Compound, Symmetry, experimental value, Theory, r2SCAN band gap with spin-orbit coupling [eV]
As1 Ba1 Mg1 P1 Sr1, Cmc2_1, -, r²SCAN+SOC, 1.23
La1 N4 Ta1 Th1, I4mm, -, r²SCAN+SOC, 0.44
Bi2 Ca2 Cs1 K1, P4mm, -, r²SCAN+SOC, 1.13
C17H17N3Zn, C2/c, -, r²SCAN+SOC, 1.85
Pt1 Sn1 Th1, F-43m, -, r²SCAN+SOC, 0.74
RbTaV2O8, Pnma, -, r²SCAN+SOC, 3.24
O5 P1 Rb1 Ti1, Pna2_1, "optical gap = 3.44 eV (along a, polarized transmission)", r²SCAN+SOC, 3.54
Au1 Sb1 Sr2, Fm-3m, -, r²SCAN+SOC, 0.67
C19H16ClNO2, P-1, -, r²SCAN+SOC, 3.06
Ca1 I1 O6 Rh1, P-31c, -, r²SCAN+SOC, 2.13
Cl1 I4 Pa1, I4/m, -, r²SCAN+SOC, 1.16
Cs2SnI6 double perovskite, -, -, r²SCAN+SOC, 0.21
O4 Sb1 V1, Pnna, -, r²SCAN+SOC, 1.62
Cs2ZnBr4, Pnma, -, r²SCAN+SOC, 4.46
C6H14O9, C2/c, -, r²SCAN+SOC, 5.31
C14H8O4, P2_1/c, -, r²SCAN+SOC, 1.75